PBE0 run on tetragonal CsPb2Br5 (I4/mcm), structure from r2SCAN with the rVV10 vdW correction finished: calculated band-gap energy = 4.5 eV; vs measured: optical gap = 3.4 eV (tetragonal layered, single crystal, UV-vis absorption)
revTPSS run on AgGaTe2 (I-42d) finished: calculated band-gap energy = 0.5 eV; vs measured: band gap = 1.36 eV
BEEF-vdW run on rock-salt chromium nitride finished: calculated band-gap energy = 0.0 eV
G₀W₀@HSE06 run on NaB15 (Imma), on the HSE06 structure finished: calculated band-gap energy = 0.9 eV
DFT-HSE06 run on pyrite-type platinum diantimonide finished: calculated band-gap energy = 0.1 eV; vs measured: band gap = 0.11 eV (10 K)
HSE06 with spin-orbit coupling run on PdTe2 (P-3m1), on the r2SCAN+rVV10 structure finished: calculated band-gap energy = 0.0 eV; vs measured: band gap = 0 eV (a metal, no gap)
DFT-PBEsol run on europium oxysulfate (C2/c) finished: calculated band-gap energy = 0.0 eV
CAM-B3LYP run on platinum diselenide (P-3m1), geometry: r2SCAN finished: calculated band-gap energy = 3.1 eV; vs measured: PtSe2 (1T, P-3m1): band gap = 0.62 eV (film, bilayer, scanning tunneling spectroscopy)
rVV10 run on cubic dysprosium oxide (remark: 4f levels left out) finished: calculated band-gap energy = 3.6 eV; vs measured: band gap = 5.0 eV
CAM-B3LYP run on CsDyCdSe3 (Cmcm), structure from r2SCAN with the rVV10 vdW correction (remark: 4f levels left out) finished: calculated band-gap energy = 5.7 eV; vs measured: band gap = 2.57 eV (single crystal, (010) face)
DFT-PBEsol run on Rb(H2SeO3)(HSeO3) (P212121) finished: calculated band-gap energy = 4.1 eV; vs measured: optical gap = 4.84 eV (single crystal, 293 K, optical absorption edge)
DFT-HSE06 run on Re4Si7 (Cm), geometry: r2SCAN finished: calculated band-gap energy = 0.4 eV; vs measured: ReSi1.75 (alloy, triclinic, P1): band gap = 0.15 eV (298 K, indirect, optical measurements)
BEEF-vdW run on B3 beryllium sulfide finished: calculated band-gap energy = 3.4 eV; vs measured: band gap = 5.5 eV
GLLB-SC run on chalcopyrite silver aluminum selenide, geometry: r2SCAN finished: calculated band-gap energy = 2.6 eV; vs measured: band gap = 2.55 eV (chalcopyrite)
PBE0 run on calcium metavanadate (C2/m), geometry: r2SCAN (remark: it relaxed far from the starting structure) finished: calculated band-gap energy = 5.3 eV
an optimally tuned hybrid with spin-orbit coupling run on α-copper(I) azide, geometry: r2SCAN finished: calculated band-gap energy = 3.0 eV; vs measured: band gap = 4.17 eV